HSE06 with spin–orbit coupling predicts that hole transport in Ag2GaAlTe4 (I-4, no. 82) has a highest power factor over relaxation time (300 K) of 5.7 ×10¹⁰ W/(m K² s), a highest power factor over relaxation time (600 K) of 18 ×10¹⁰ W/(m K² s) and a highest power factor over relaxation time (900 K) of 33 ×10¹⁰ W/(m K² s). r2SCAN with spin–orbit coupling gives holes in Li3N (P6/mmm) a Seebeck coefficient at 600 K (doping 1e+18 per cm³) of 727 μV/K, a Seebeck coefficient at 600 K (doping 1e+19 per cm³) of 529 μV/K, a Seebeck coefficient at 600 K (doping 1e+20 per cm³) of 333 μV/K and a Seebeck coefficient at 600 K (doping 1e+21 per cm³) of 155 μV/K. DFT-r2SCAN gives Ca3Gd4O9 (R3, no. 146) a rms displacement along one axis at 298 K (Ca) of 0.099 Å, a rms displacement along one axis at 298 K (Gd) of 0.075 Å and a rms displacement along one axis at 298 K (O) of 0.113 Å. When GeO2 (Pbcn) is measured, the bulk modulus is 256 GPa (powder, diamond-anvil X-ray diffraction). DFT-r2SCAN gives alpha-PbO2-type germania (Pbcn, no. 60) a highest mode slope of 4.8 cm-1/GPa, a highest mode Gruneisen parameter of 1.55, a least Gruneisen parameter of modes from 50 cm-1 of -0.07 and a bulk modulus of 262 GPa. r2SCAN with spin–orbit coupling predicts that Mg2Rh5AlB2 (P4/mbm, no. 127) (remark: The undoped crystal's own electrons and holes change the coefficient by 10 μV/K or more up to 10²¹ per cm³ at 300 K, up to 10²¹ at 600 K and up to 10²¹ at 900 K, and the second set's often at heavier doping and lower temperature too. Those values hang on the overlap, and on giving electrons and holes the same relaxation time. r2SCAN can close a real gap) has a undoped Seebeck coefficient (300 K) of 9 μV/K, a undoped Seebeck coefficient (600 K) of 16 μV/K and a undoped Seebeck coefficient (900 K) of 23 μV/K. DFT-r2SCAN predicts that InGaWO6 (P-31c, no. 163) (at 300 K) has a lattice thermal conductivity of 6.5 W/(m K), an isotopically pure lattice thermal conductivity of 6.5 W/(m K), a lattice thermal conductivity in 100 nm grains of 4.1 W/(m K), a lattice thermal diffusivity of 2.4 mm²/s, an isochoric heat capacity of 2.73 MJ/(m³ K) and a heat capacity weighted anharmonic linewidth percent of frequency of 2.8. r2SCAN+rVV10 gives Nb3SBr7 (P3m1, no. 156) a computed least direct gap of 0.95 eV. r2SCAN+rVV10 gives Sr2MnHfSe5 (Cmc2_1, no. 36) (at 600 K) a cubic forces at classical thermal displacements percent of harmonic of 28, a four phonon percent of heat carrying phonons scattering of 21 and a tunnelling percent of conductivity of 36.